DFT results

Task: estimate the DFT (PBEsol) result for Co<sub>2</sub>ZrY<sub>2</sub> in Immm, orthorhombic.
Answer: volume 19.6 Å³ per atom

Task: estimate the DFT (r2SCAN) result for Al<sub>4</sub>Mo in I4/m, tetragonal.
Answer: volume 15.1 Å³ per atom

Task: estimate the LDA+U result for NpO in Fm-3m.
Answer: volume 14.2 Å³ per atom

Q: What does DFT (PBEsol) give for Y<sub>4</sub>ON in F222, orthorhombic?
A: The volume is 19.7 Å³ per atom.

Q: What does DFT (r2SCAN) give for hcp ruthenium?
A: The volume is 13.5 Å³ per atom.
Experimentally, it has a volume of 13.55 Å³/atom (diffraction).

Task: estimate the SevenNet-l3i5 (machine-learned potential) result for Ni<sub>2</sub>NbTaSi<sub>2</sub> in Pmn2<sub>1</sub>, orthorhombic.
Answer: volume 13.6 Å³ per atom

Q: What does MACE-MPA-0 (machine-learned potential) give for HfSiO4 in I41/amd?
A: The volume is 11.0 Å³ per atom.
In the lab, HfSiO4 (I41/amd) shows a volume of 10.73 Å³/atom (diffraction).

Q: What does DFT (r2SCAN) give for Pd<sub>5</sub>Ta in P2/m, monoclinic?
A: The volume is 15.2 Å³ per atom.

Q: What does DFT (r2SCAN) give for Zn<sub>3</sub>Y<sub>3</sub>InMg<sub>2</sub> in Amm2, orthorhombic?
A: The volume is 22.3 Å³ per atom.

Q: What does SevenNet-0 (machine-learned potential) give for CuCs<sub>5</sub>Sb<sub>2</sub> in R-3m, rhombohedral?
A: The volume is 46.7 Å³ per atom.

Task: estimate the PET-OMAD-S (machine-learned potential) result for Mg6Pd2Zn in P-3m1.
Answer: volume 17.5 Å³ per atom

Q: What does PET-OMat-S (machine-learned potential) give for Zn<sub>3</sub>Ni<sub>2</sub>Sr in P6/mmm, hexagonal?
A: The volume is 16.9 Å³ per atom.